Simulation summary

With r²SCAN, we obtain for ordered Sc0.2Ga0.8N (I4/m) a mean electronic dielectric constant ε∞ of 7.852, a polarization-averaged long-wavelength refractive index of 2.802 and an optical anisotropy Δn (ne − no) of -0.005. With GGA-PBEsol, we obtain for BeMg3S4 (P-43m) a mean electronic dielectric constant ε∞ of 4.460, a polarization-averaged long-wavelength refractive index of 2.112 and an optical anisotropy Δn (ne − no) of 0.000. Measurements on unstrained MgSiP2 (I-42d) find an electronic permittivity of 7.423 (single crystal, in the basal plane, ellipsometry). Calculations on chalcopyrite MgSiP2 (I-42d) (+2% uniaxial strain along [110]) with r²SCAN+D3(BJ) yield a mean electronic dielectric constant ε∞ of 7.755 and a polarization-averaged long-wavelength refractive index of 2.785. With GGA-PBEsol, we obtain for AcRb2S3TeY (Pm) a mean electronic dielectric constant ε∞ of 5.247 and a polarization-averaged long-wavelength refractive index of 2.291. Calculations on CsK4ClI4 (Immm) with GGA-PBEsol yield a mean electronic dielectric constant ε∞ of 2.875 and a polarization-averaged long-wavelength refractive index of 1.696. With GGA-PBEsol, we obtain for Cs2ZrCl6 (cesium zirconium chloride) (P-3m1) a mean electronic dielectric constant ε∞ of 3.184, a polarization-averaged long-wavelength refractive index of 1.784 and an optical anisotropy Δn (ne − no) of -0.032. Calculations on In3AlP3As (Cm) with GGA-PBEsol (remark: doubtful) yield a mean electronic dielectric constant ε∞ of 10.97 and a polarization-averaged long-wavelength refractive index of 3.312. Calculations on HfO6SiZn2 (R3) with LDA yield a mean electronic dielectric constant ε∞ of 4.497, a polarization-averaged long-wavelength refractive index of 2.121 and an optical anisotropy Δn (ne − no) of -0.033. With HLE16, we obtain for Sr2AlTaO6 (strontium aluminum tantalate) (I4/m) a mean electronic dielectric constant ε∞ of 3.962, a polarization-averaged long-wavelength refractive index of 1.990 and an optical anisotropy Δn (ne − no) of 0.001. Experimentally, unstrained CaSiO3 (phase not stated) has a refractive index of 1.62. Experimentally, unstrained CaSiO3 (wollastonite, P-1) has a size of the birefringence of 0.014 (at 589 nm, gamma minus alpha). With AK13, we obtain for cubic calcium metasilicate perovskite (ε_[001] = +2%, uniaxial) a mean electronic dielectric constant ε∞ of 3.485, a polarization-averaged long-wavelength refractive index of 1.867 and an optical anisotropy Δn (ne − no) of 0.010. Calculations on OsTeSe (Pmn21) with GGA-PBEsol (remark: doubtful) yield a mean electronic dielectric constant ε∞ of 18.62, a lattice thermal conductivity (κxx + κyy + κzz)/3 at 300 K of 24.39 W m-1 K-1, an average κL at 300 K (isotopically pure) of 25.99 W m-1 K-1 and a polarization-averaged long-wavelength refractive index of 4.315. With r²SCAN+D3(BJ)-ATM, we obtain for CaZrSiGeO7 (P1) a mean electronic dielectric constant ε∞ of 3.287 and a polarization-averaged long-wavelength refractive index of 1.813.